DFT results

Crystal & Space group & Case & Functional & Remark & E_form [eV/atom] & experimental value \\
\hline
CsCl-type lead selenide & - & - & PET-MAD-S 1.6 (machine-learned potential) & doubtful: it includes the strain energy of another functional's geometry & -0.42 & PbSe (Fm-3m): formation enthalpy -102.9 kJ/mol (298 K) \\
senarmontite (antimony trioxide) & - & - & MACE-MPA-0+D3(BJ) (machine-learned potential) & - & -1.52 & formation enthalpy -344.3 kcal/mol for Sb4O6, or -1.493 eV/atom (senarmontite, 298 K) \\
AgCd₂CCl & Imma, orthorhombic & Cm ordering & DFT (PBE) & - & 0.27 & - \\
CoNiCuGa & F4̄3m, cubic & - & RPBE & - & -0.05 & - \\
Hf₅NbC₄ & P3̄m1, trigonal & - & DFT (PBE) & doubtful: it includes the strain energy of another functional's geometry & -0.68 & - \\
SrPbTi₂O₆ & I4̄2m, tetragonal & - & WC & doubtful: it includes the strain energy of another functional's geometry & -3.03 & - \\
SnSiO4 & Cc & - & PBE+D3(BJ) & doubtful: it includes the strain energy of another functional's geometry & -1.98 & - \\
Sn₂GeTe₄Se₂ & - & nanosheet & MACE-MPA-0 (machine-learned potential) & - & -0.13 & - \\
InGaSe₂ & P4/mmm, tetragonal & - & DFT (PBE) & - & -0.39 & - \\
MnGa₄ & Im3̄m, cubic & - & DFT-LDA & doubtful: it includes the strain energy of another functional's geometry & -0.21 & - \\
Sc₂InAlN₄ & Pmmm, orthorhombic & - & DFT (PBE) & doubtful: it includes the strain energy of another functional's geometry & -1.06 & - \\
CoPtSi₂ & P4mm, tetragonal & - & DFT (PBE) & doubtful: it includes the strain energy of another functional's geometry & -0.46 & - \\
TiSnS4 & P3m1 & - & WC & doubtful: it includes the strain energy of another functional's geometry & -0.89 & - \\
Cs2ClBr & P4/mmm & - & DFT (PBEsol) & - & -1.94 & - \\
Zn₂SSe & P3m1, trigonal & - & DFT (PBE) & - & -0.75 & - \\
strontium aluminum tantalate & P4/mmm, tetragonal & - & revPBE & doubtful: it includes the strain energy of another functional's geometry & -2.81 & - \\
PbCdO₂ & C2/m, monoclinic & - & rev-vdW-DF2 & - & -1.16 & - \\
CSn₂SiO₈ & P3m1, trigonal & - & SevenNet-0 (machine-learned potential) & - & -1.50 & - \\
PtCoSi & F4̄3m, cubic & - & r2SCAN meta-GGA & - & -0.50 & - \\
Na2PbSnO4 & P-6m2 & - & SevenNet-l3i5 (machine-learned potential) & - & -1.33 & - \\
Ag₂In & P6₃/mmc, hexagonal & - & PW91 & doubtful: it includes the strain energy of another functional's geometry & 0.03 & - \\
WPBr & P-6m2 & - & r2SCAN meta-GGA & doubtful: it includes the strain energy of another functional's geometry & 0.23 & - \\
B2 RuAl & Pm-3m & - & SCAN & - & -0.84 & formation enthalpy -0.64 eV/atom \\
Cu₃AsSe₄ & I4̄2m, tetragonal & - & DFT (PBE) & - & -0.15 & formation enthalpy -146.3 kJ/mol (powder, 298 K, EMF) \\
Ti₂Mo₂VN₅ & I4mm, tetragonal & - & LAK & doubtful: it includes the strain energy of another functional's geometry & -0.98 & - \\
Ti2NbCN2 & Imm2 & - & PET-OMAD-S (machine-learned potential) & - & -1.47 & - \\
Ir₃CuAl₁₂ & Pmm2, orthorhombic & - & r2SCAN+rVV10 & doubtful: it includes the strain energy of another functional's geometry & -0.53 & - \\
Pb₈S₃Se₅ & Pmm2, orthorhombic & - & DFT (PBEsol) & - & -0.54 & - \\
MoSnTe₄ & P3m1, trigonal & - & SevenNet-0 (machine-learned potential) & doubtful: it includes the strain energy of another functional's geometry & -0.16 & - \\
germanium carbide & P6̄m2, hexagonal & - & PET-MAD-S 1.6 (machine-learned potential) & doubtful: it includes the strain energy of another functional's geometry & 1.66 & - \\
RbTlPtI₆ & F4̄3m, cubic & - & DFT (PBE) & doubtful: it includes the strain energy of another functional's geometry & -0.69 & - \\
Pb₄Sn₂Ta₂O₁₃ & Imm2, orthorhombic & - & DFT (PBE) & doubtful: it includes the strain energy of another functional's geometry & -1.91 & - \\